Calculated properties

Calculations on a 2D form of BiSbTe3 with PBEsol yield a unit cell dimension a of 4.289 Å, a unit-cell edge length b of 7.442 Å, a mean nearest-neighbour distance of 3.013 Å and a thickness between the outermost atoms of 7.442 Å.
Calculations on monoclinic C2H4N2O2 in P21/c (under 1.5 GPa) with HSE06+D3 yield a unit cell dimension a of 3.365 Å, a unit-cell edge length b of 6.024 Å, a c of 8.686 Å, a density of 1.773 g/cm3, a mean nearest-neighbour distance of 1.100 Å and a shortest H nearest-neighbour distance of 1.039 Å. As measured, C2H4N2O2 (P21/c) has a = 3.493, b = 6.195, c = 8.952 Å (single crystal, 100 K, single-crystal X-ray diffraction, on the paper's own axes).
Calculations on monoclinic CdMg2Se4Sn in C2/m with HSE06 yield a unit cell dimension a of 13.39 Å, a unit-cell edge length b of 4.005 Å, a c of 6.908 Å, a density of 5.420 g/cm3, a mean nearest-neighbour distance of 2.780 Å and a β angle of the conventional unit cell of 99.89 deg.
Calculations on orthorhombic CPbZr3 in Cmcm (+1.6% biaxial strain parallel to (010)) with r2SCAN yield a unit cell dimension a of 3.510 Å, a unit-cell edge length b of 12.05 Å, a c of 9.327 Å, a density of 8.299 g/cm3, a mean nearest-neighbour distance of 2.476 Å and a shortest C nearest-neighbour distance of 2.311 Å.
Calculations on Sc5GaTe4 in I4/m (at 0.5 GPa) with r2SCAN yield a unit cell dimension a of 9.231 Å, a c of 5.797 Å, a density of 5.411 g/cm3 and a mean nearest-neighbour distance of 2.789 Å.
With r2SCAN, we obtain for hexagonal Pt5Yb in P6/mmm (uniaxial [0001] strain of +1.6%) a unit cell dimension a of 5.293 Å, a c of 4.462 Å, a density of 17.62 g/cm3, a mean nearest-neighbour distance of 2.734 Å, a shortest Pt nearest-neighbour distance of 2.646 Å and a distance from Pt to its farthest first-shell neighbor of 2.704 Å.
Calculations on FeB-type manganese monoboride (uniaxial [010] strain of -1.5%) with PBEsol yield a unit cell dimension a of 5.391 Å, a unit-cell edge length b of 2.918 Å, a c of 4.081 Å, a density of 6.801 g/cm3, a mean nearest-neighbour distance of 1.957 Å and a shortest B nearest-neighbour distance of 1.784 Å. Measurements on MnB (Pnma) find a = 5.563, b = 2.977, c = 4.147 Å (300 K, diffraction, on the paper's own axes). Measurements on unstrained MnB (orthorhombic, Pnma) find a density of 6.45 g/cm³ (298 K).
Calculations on cubic Cd3Ni in Pm-3m with PBEsol yield a unit cell dimension a of 4.095 Å, a density of 9.575 g/cm3 and a mean nearest-neighbour distance of 2.896 Å.
Calculations on tetragonal CdPb3Se4 in P4/mmm (uniaxial [110] strain of -1.5%) with r2SCAN yield a unit cell dimension a of 4.286 Å, a c of 12.07 Å, a density of 7.866 g/cm3, a mean nearest-neighbour distance of 2.910 Å, a shortest Cd nearest-neighbour distance of 2.825 Å and a distance from Cd to its farthest first-shell neighbor of 3.056 Å.
Calculations on orthorhombic Ag3CuLaSi2 in Amm2 (+3% biaxial strain parallel to (001)) with r2SCAN yield a unit cell dimension a of 4.327 Å, a unit-cell edge length b of 4.445 Å, a c of 13.59 Å, a density of 7.399 g/cm3, a mean nearest-neighbour distance of 2.600 Å and a shortest Ag nearest-neighbour distance of 2.539 Å.
With PBEsol, we obtain for cubic Ni7Sn in Fm-3m (under 3 GPa) a unit cell dimension a of 7.123 Å, a density of 9.733 g/cm3, a mean nearest-neighbour distance of 2.518 Å, a shortest Sn nearest-neighbour distance of 2.518 Å, a distance from Sn to its farthest first-shell neighbor of 2.518 Å and a relative volume change of -1.421 %.
Calculations on orthorhombic Au3GdPb6 in Cmcm with PBE+U yield a unit cell dimension a of 9.798 Å, a unit-cell edge length b of 30.14 Å and a c of 3.884 Å.